First-principles data

Within MACE-MPA-0 (machine-learned potential), L10 PdPt is found to have a volume of 15.7 Å³ per atom. Within vdW-DF3-opt1, ordered Ga₂Se₂.₅S₀.₅ in No. 8 is found to have a volume of 22.6 Å³ per atom. ZrV2B6 in P6/mmm was studied in WC, where its volume equals 8.6 Å³ per atom. Within optB88-vdW, ScCu2Au2Sn in Imm2 is found to have a volume of 17.8 Å³ per atom. Within DFT-PBEsol, ZnHg₂PbTe₄ in No. 160 is found to have a volume of 35.3 Å³ per atom. HfZr3C4 in Pm-3m was studied in DFT-PBEsol, where its volume equals 12.6 Å³ per atom. CdLiCsTe₂ in No. 119 was studied in PET-OMat-S (machine-learned potential), where its volume equals 35.3 Å³ per atom. Within DFT-PBEsol, MgSiAs₂ (magnesium silicon arsenide) in No. 33 is found to have a volume of 23.4 Å³ per atom. Within LAK, ordered ZrAl₀.₅In₀.₅ in No. 47 is found to have a volume of 21.5 Å³ per atom. TaNbV4 in F-43m was studied in DFT-PBEsol, where its volume equals 14.7 Å³ per atom. AgBa₂LiAs₂ in No. 187 was studied in vdW-DF-cx, where its volume equals 27.1 Å³ per atom. Measurements on Ag3Mg (Pm-3m) find a volume of 17.34 Å³/atom (diffraction). Ag₃Mg in No. 139 was studied in DFT-PBEsol, where its volume equals 17.0 Å³ per atom.